Simulation summary

C40 CrSi2 (P6_222, #180), +4.5% axial strain in the [11-20] direction by DFT-PBEsol (remark: without LO-TO splitting) => maximum zone-center phonon frequency (no LO-TO splitting) 482 cm⁻¹ [observed: unstrained CrSi2 (P6422): highest zone-centre phonon = 456 cm⁻¹ (single crystal, 295 K, circularly polarised Raman)]
Cs2NaRhF6 (Fm-3m), +1.5% biaxial strain in the (001) plane by DFT-PBEsol (remark: without LO-TO splitting) => maximum zone-center phonon frequency (no LO-TO splitting) 507 cm⁻¹
Ni2P2Zr (I4/mmm, #139) by DFT-r2SCAN (remark: without LO-TO splitting) => maximum zone-center phonon frequency (no LO-TO splitting) 445 cm⁻¹
AgAuPt2Zr8 (I4/mmm, #139), (100) plane strained biaxially by -0.8% by MACE-MPA-0 (machine-learned potential) (remark: without LO-TO splitting) => maximum zone-center phonon frequency (no LO-TO splitting) 218 cm⁻¹